Q: What does Meep, on r²SCAN give for RbAu3Cd5 (No. 63)?
A: The wire-grid PER at 193 nm is 0.4 dB and the transmission of the wire grid at 193 nm is 13 %.

Task: estimate the DFT (r2SCAN) result for Sr2AgAl3 (No. 8).
Answer: incompressibility 46 GPa

Task: estimate the HSE06+D3 result for LiCaCl3 (No. 36).
Answer: magnetic moment per atom 0.00 μ_B/atom

As measured, Ca2SnO4 (Pbam) has a band gap of 5.05 eV.
Q: What does r²SCANh give for Ca2SnO4 (No. 55)?
A: The computed lowest direct bandgap is 4.43 eV, the density is 4.82 g cm⁻³ and the energy relative to competing phases is -24 meV per atom.

Q: What does strained cells' levels (r²SCAN, without spin-orbit coupling) give for ScInS3 (I41/amd) (temperature: 600, bands: hse06, carriers: electrons, doping: 19)?
A: The conduction-band deformation potential is 0.4 eV.

Task: estimate the Boltzmann equation in r²SCAN+rVV10, with Mg's mass set to 65.4 result for MgZn2Te3 (Cc) (temperature: 300, mass of: Mg, mass: 65.4).
Answer: four-phonon contribution to the total scattering rate of heat-carrying phonons at 300 K with one element's mass modified (BTE, r2SCAN) 20.9 %, mean free path Λ_50 at which the normalized cumulative κ_lat reaches 0.5 (r²SCAN BTE, one element's mass modified, T = 300 K) 285.0 nm, κ_ph,a (300 K, r2SCAN BTE, modified mass for one atomic species) 10.99 W/mK, b-axis lattice thermal conductivity at 300 K (BTE, r2SCAN) with the atomic mass of one element changed 10.10 W/mK and c-axis lattice thermal conductivity at 300 K from the Boltzmann transport equation in r2SCAN with the atomic mass of one element altered 10.80 W/mK

Q: What does AMSET, without screening, in r²SCAN with spin-orbit coupling give for CuAlSeS (Cc) (temperature: 600, carriers: holes, doping: 19)?
A: The μ_p at 600 K from AMSET is 11 cm2/V·s, the Seebeck coefficient calculated with AMSET at 600 K and a hole concentration of 10¹⁹ cm⁻³ is 440 μV K⁻¹ and the peak thermoelectric power factor (PF) for holes calculated with AMSET at 600 K is 8.3 μW/(cm K²).

Q: What does TASK give for orthorhombic YF3?
A: The computed min. direct gap minus E_g (TASK mGGA) is 0.00 eV.

Q: What does PBE0 give for SrHf(BO3)2 (No. 148)?
A: The computed lowest direct bandgap is 7.91 eV, the density is 5.23 g cm⁻³ and the energy relative to competing phases is -14 meV per atom.

In experiments on KCrO2 (R-3m), the volume is 11.97 Å³/atom (diffraction).
Task: estimate the r²SCAN+U result for O3-type KCrO2.
Answer: mean atomic volume 12.0 Å^3/atom

Task: estimate the AMSET without the carriers' screening of phonons (r²SCAN's bands fitted to HSE06's, with spin-orbit coupling) result for Cu2Al2Te3Se (C2).
Answer: Fröhlich scattering fraction for holes in the impurity-free crystal at 600 K 95 %, thermoelectric power factor (PF) anisotropy ratio, best/worst axis, with hole doping optimized for the best axis (AMSET, T = 600 K) 1.1, maximum p-type power factor along the best axis at 600 K from AMSET 21.8 μW/(cm K²), p-type conductivity at p = 10¹⁹ cm⁻³ and 600 K (AMSET) 57 S/cm and hole mobility at p = 10¹⁹ cm⁻³ and 600 K (AMSET) 35 cm2/V·s

Task: estimate the DFT (r2SCAN) result for Al2GeS (No. 33).
Answer: rigidity modulus 38 GPa and elastic modulus (E) 95 GPa

Q: What does r²SCAN+rVV10 give for the (0001) surface of SbTe (P-3m1)?
A: The ionization energy is 4.49 eV.

Q: What does Meep, on r²SCAN with the gap of HSE06 give for LuCu2O4 (No. 88)?
A: The wire-grid PER at 248 nm is 18.3 dB and the transmission of the wire grid at 248 nm is 46 %.

Q: What does perturbation theory (r²SCAN) give for Y6WO12 (No. 148)?
A: The high-frequency dielectric constant used as input to AMSET is 4.2.

Task: estimate the DFT (r2SCAN) result for GdS2 (No. 14).
Answer: rigidity modulus 46 GPa and elastic modulus (E) 117 GPa